First-principles data

PET-OMATPES (a learned potential that was trained on r2SCAN), at its own relaxed structure and not DFT's run on TeCl4 (C2/c) finished: formation enthalpy = -0.74 eV atom⁻¹; vs experiment: formation enthalpy = -326.4 kJ/mol, or -0.6766 eV/atom (298 K)
DFT-PBEsol run on Hg7InS6Cl5 (P-1) finished: unit cell dimension a = 7.382 Å, b lattice parameter = 10.523 Å, c-axis lattice parameter = 13.733 Å, angle between the b and c axes = 109.34 deg, interaxial angle β = 105.23 deg, angle between the a and b axes = 93.26 deg
optB88-vdW run on La2Ti2O7 (P21) finished: unit cell dimension a = 7.805 Å, b lattice parameter = 5.573 Å, c-axis lattice parameter = 13.110 Å, interaxial angle β = 98.61 deg; vs experiment: a = 7.81, b = 5.55, c = 13.02 Å (X-ray diffraction, on the paper's own axes)
PET-OMATPES (a learned potential that was trained on r2SCAN), at its own relaxed structure and not DFT's run on Heusler Ni2HfAl finished: average volume per atom = 13.7 Å^3/atom
vdW-DF2 run on ZnTe finished: compressional wave velocity v_p = 3.47 km/s, transverse sound velocity v_t = 1.94 km/s, Debye temperature (Θ_D) = 201 K; vs experiment: longitudinal speed of sound = 3.8 km/s (298 K), Debye temperature = 220 K
AM05 run on La10OSe14 (I41/acd) finished: average volume per atom = 26.0 Å^3/atom; vs experiment: volume = 26.70 Å³/atom (293 K, diffraction)
optB88-vdW run on Ni3Sn4 (C2/m) finished: compression modulus = 97 GPa
r2SCAN+D4 run on antifluorite K2Se finished: average volume per atom = 37.4 Å^3/atom; vs experiment: volume = 37.69 Å³/atom (diffraction)
RPBE run on Cs2CdSn3Se8 (P212121) (remark: it relaxed far from the starting structure) finished: average volume per atom = 43.9 Å^3/atom; vs experiment: volume = 33.44 Å³/atom (293 K, diffraction)
PBE0 run on Rb2CuVS4 (Fddd) finished: unit cell dimension a = 5.458 Å, b lattice parameter = 13.567 Å, c-axis lattice parameter = 23.777 Å; vs experiment: a = 5.448, b = 13.31, c = 23.431 Å (X-ray diffraction, on the paper's own axes)
DFT-r2SCAN run on perovskite BaSnO3 finished: formation enthalpy = -2.44 eV atom⁻¹
optB88-vdW run on NaBH4 (P42/nmc) finished: unit cell dimension a = 4.295 Å, c-axis lattice parameter = 5.807 Å; vs experiment: a = 4.332 Å (low-temperature tetragonal, below 190 K, X-ray diffraction)
DFT-HSE06 run on Sc5Ga3 (P63/mcm) finished: formation enthalpy = -0.58 eV atom⁻¹; vs experiment: formation enthalpy = -475 kJ/mol (give or take 0.021, by high-temperature direct synthesis calorimetry)
optB86b-vdW run on Fe2SiO4 olivine finished: local spin moment on Fe = 3.36 Bohr magnetons; vs experiment: ordered moment = 4 μB (for Fe, 4.2 K, Fe I site)
MS2 run on NdVO4 (I41/amd) finished: average volume per atom = 14.4 Å^3/atom; vs experiment: volume = 14.39 Å³/atom (diffraction)
mBJ run on gamma-CuBr (F-43m), on the r2SCAN structure finished: calculated minimum vertical gap between the valence and conduction bands = 1.92 eV; vs experiment: band gap = 2.94 eV (cubic, 300 K, direct)
HSE06+D3 run on BaMnF4 (Cmc21) finished: calculated minimum vertical gap between the valence and conduction bands = 5.26 eV
HSE06+D3 run on B2 MgAg (Pm-3m) finished: average volume per atom = 17.1 Å^3/atom; vs experiment: volume = 18.16 Å³/atom (diffraction)
HSEsol run on BaHgSe2 (Pmc21) finished: average volume per atom = 30.5 Å^3/atom; vs experiment: volume = 30.76 Å³/atom (153 K, diffraction)
BLYP run on Cs2HfF6 (P-3m1) finished: highest Γ phonon frequency (with NAC) = 546 cm⁻¹
LAK run on hcp Hf finished: compressional wave velocity v_p = 4.00 km/s, transverse sound velocity v_t = 2.31 km/s, Debye temperature (Θ_D) = 267 K; vs experiment: longitudinal speed of sound = 3671 m/s, transverse speed of sound = 2 km/s (hcp), Debye temperature = 252 K (compiled low-temperature limit)
DFT-PBEsol run on Bi2Ge3O9 (P63/m) finished: unit cell dimension a = 6.951 Å, c-axis lattice parameter = 9.979 Å; vs experiment: a = 7.006, c = 9.786 Å (diffraction)
HSE06+D3 run on Ba4Ga4SnSe12 (P-421c) finished: formation enthalpy = -1.40 eV atom⁻¹
RPBE run on chalcopyrite AgGaS2 (I-42d) finished: highest Γ phonon frequency (with NAC) = 354 cm⁻¹
DFT-r2SCAN run on IrAs3 (Im-3) finished: average volume per atom = 19.3 Å^3/atom; vs experiment: volume = 18.97 Å³/atom (diffraction)
vdW-DF-cx run on NiTa2O6 (P42/mnm) finished: formation enthalpy = -2.44 eV atom⁻¹
AM05 run on MoPt2-type VPt2 (Immm) finished: unit cell dimension a = 2.705 Å, b lattice parameter = 3.773 Å, c-axis lattice parameter = 8.282 Å; vs experiment: a = 2.73, b = 3.8, c = 8.323 Å (diffraction, on the paper's own axes)
DFT-PBE run on CaTa4O11 (P6322) finished: calculated band gap E_g = 3.59 eV; vs experiment: band gap = 4.4 eV (powder)
r2SCAN+D4 run on CaFeSi2O6 (C2/c) finished: local spin moment on Fe = 3.43 Bohr magnetons
r2SCAN with spin-orbit coupling run on zinc-blende GaSb (F-43m), on the r2SCAN+rVV10 structure (remark: by independent particles and with the shift to HSE06's gap) finished: electronic contribution to the dielectric constant = 13.9; vs experiment: electronic permittivity = 14.44 (300 K, reflectance and oscillator fit)
DFT-PBE run on β-FeSi2 finished: formation enthalpy = -0.44 eV atom⁻¹; vs experiment: formation enthalpy = -19.4 kcal/mol (β-lebeauite, 298 K)
DFT-PBE run on chalcopyrite CdSiAs2 (I-42d) (remark: of the electrons alone, at long wavelengths) finished: index of refraction (n) = 3.78, birefringence magnitude = 0.0590